First-principles data

When MgZnO2 (Pmn21) (-0.8% biaxial strain in the (001) plane) is calculated with DFT-HSE06, the theoretical minimum direct energy gap is 3.506 eV. In experiments on MgZnO2 (alloy, P63mc), the band gap is 4.5 eV (film).

We ran PBE0 on La2O2S (Pnnm) and found that its theoretical Eg is 4.60 eV.

We ran HISS on YAg2Si2 (I4/mmm) and found that its min. optical phonon freq. at Γ (imag. as negative) is 92.17 cm⁻¹.

When Sc2InAl2N5 (R-3m) (8 GPa) is calculated with DFT-HSE06, the theoretical Eg is 1.95 eV.

We ran DFT-PBEsol on SrPtGa (P-6m2) (remark: without LO-TO splitting) and found that its highest phonon wavenumber at q = 0 (without LO–TO splitting) is 212 cm⁻¹.

When Mg6Ga3Si2Ge (C2) ((001) biaxial strain, ε∥ = -2.4%, ε⊥ = 0) is calculated with r2SCAN+SOC, the mean density of states in a window of roughly ±0.4 eV centred on EF is 0.172 states/eV per atom, the strain-induced change in total energy is 12.62 meV/atom and the average in-plane normal stress (+ tensile, − compressive) is -4.617 GPa.

When FeRhAl2 (P4/mmm) is calculated with TPSS, the magnetization M is 0.08 μ_B/atom.

When K3LiO2 (Ibam) is calculated with r2SCAN+D3(BJ) (remark: without LO-TO splitting), the highest phonon wavenumber at q = 0 (without LO–TO splitting) is 616 cm⁻¹.

We ran OFR2 on In2BiTe (R-3m) and found that its mean density of states in a window of roughly ±0.2 eV centred on EF is 0.374 states/eV per atom and its mean carrier speed at the Fermi energy is 9.415 10⁵ m/s.

When K3WO3F3 (R3) is calculated with DFT-PBEsol, the CBM effective mass is 2.66 m0.

When L10 NiPd is calculated with TM, the V/N is 12.7 A^3/atom.

We ran DFT-PBEsol on TiV2WN4 (P3m1) (on the lattice of TiTa2WN4) and found that its mean density of states in a window of roughly ±0.2 eV centred on EF is 0.330 states/eV per atom.

When H4GeNCl3 (R3) (at 1 GPa) is calculated with evGW@r2SCAN, the theoretical minimum direct energy gap is 4.534 eV.

We ran DFT-PBEsol on Cs2PbCl5Br (I4mm) (remark: doubtful) and found that its hole effective mass mh* harmonically averaged over directions is 1.282 m0.

We ran MS0 on BaPbMo2O6 (Fm-3m) and found that its V/N is 13.0 A^3/atom.

When BAl3Sb4 (R3m) (1.5 GPa) is calculated with DFT (LDA), the mean density of states in a window of roughly ±0.2 eV centred on EF is 0.033 states/eV per atom.

When ScAl3N4 (Amm2) (at 20 GPa) is calculated with DFT-HSE06, the theoretical Eg is 4.08 eV.

We ran DFT-PBEsol on Pd9AlIn2 (Immm) (+2.4% biaxial strain in the (001) plane) (remark: without LO-TO splitting) and found that its highest phonon wavenumber at q = 0 (without LO–TO splitting) is 247 cm⁻¹.

We ran DFT-HSE06 on LaAgOS (lanthanum silver oxysulfide) (Cmme) and found that its theoretical minimum direct energy gap is 2.807 eV.

We ran DFT-r2SCAN on CaIrSn (P4/nmm) and found that its mean density of states in a window of roughly ±0.2 eV centred on EF is 0.452 states/eV per atom.

We ran PET-MAD-S 1.6 (machine-learned potential) on RaIn2H6 (R3m) and found that its min. optical phonon freq. at Γ (imag. as negative) is -340.3 cm⁻¹.

We ran vdW-DF2 on In3AlP3Sb (Pmm2) ((100)-plane biaxial strain: +3%) (remark: without LO-TO splitting) and found that its highest phonon wavenumber at q = 0 (without LO–TO splitting) is 314 cm⁻¹.

When CsMgAuSe2 (Cmme) is calculated with PET-OMat-S (machine-learned potential), the shear modulus (VRH average) is 7.41 GPa, the Hill Young's modulus EH is 19.44 GPa, the Hill-averaged Poisson ratio is 0.311, the longitudinal wave speed cL in a polycrystal is 2.232 km/s, the vt (polycrystal) is 1.169 km/s and the θD^el is 123.5 K.

When B2 RhIn is calculated with optB88-vdW (remark: without LO-TO splitting), the highest phonon wavenumber at q = 0 (without LO–TO splitting) is 160 cm⁻¹.

When Sr3As2 (tristrontium diarsenide) (P-3m1) is calculated with PET-MAD-S 1.6 (machine-learned potential) (remark: doubtful: it relaxed to a cell whose proportions differ from the given one's by over 8%), the elastic stiffness coefficient c44 is 30.07 GPa, the Hill-averaged Poisson ratio is 0.291, the longitudinal wave speed cL in a polycrystal is 3.532 km/s, the vt (polycrystal) is 1.916 km/s and the θD^el is 197.1 K.

When Mg3GaO (Pm-3m) is calculated with DFT-PBEsol, the electrical resistivity at 300 K is 12.4 uOhm cm.

When Co5Al (Amm2) is calculated with GAM, the V/N is 11.5 A^3/atom.

When Ba2Ca2Au4As3P (Cm) (3 GPa) is calculated with DFT-HSE06, the V/N is 23.3 A^3/atom.

We ran PET-OMAD-S (machine-learned potential) on PtCoO2 delafossite (shear strain of +1.5% between the [1-100] and [11-20] directions) and found that its strain-induced change in total energy is 0.823 meV/atom and its shearing stress (τ) is 1.705 GPa.

When SnGeSeTe (R3m) is calculated with PET-OMAD-S (machine-learned potential) (remark: without LO-TO splitting), the highest phonon wavenumber at q = 0 (without LO–TO splitting) is 164 cm⁻¹.

When Zr3ON (R-3) is calculated with SOGGA, the mean density of states in a window of roughly ±0.2 eV centred on EF is 0.486 states/eV per atom.

When Mg6SSe2Te3 (Pm) (-2.4% biaxial strain in the (100) plane) is calculated with PET-OMAD-S (machine-learned potential), the strain-induced change in total energy is 6.004 meV/atom and the average in-plane normal stress (+ tensile, − compressive) is -1.390 GPa.